According to TM, AgInSeTe in R3m ((0001) biaxial strain, ε = +1.2%) (remark: doubtful) has an average band velocity magnitude at E_F of 3.383 10⁵ m/s.

At the PBEsol level, silver gallium diselenide in Fdd2 shows a calculated energy gap of 0.23 eV. Measurements on AgGaSe2 (I-42d) find a band gap of 1.83 eV (polycrystal, 10 K, photoluminescence).

According to r2SCAN, NiAu8 in I4/mmm (-2% uniaxial strain along [100]) has a calculated energy gap of 0.00 eV.

At the r2SCAN level, NiSnN2 in I-42d shows a cell volume per atom of 12.8 Å³/atom.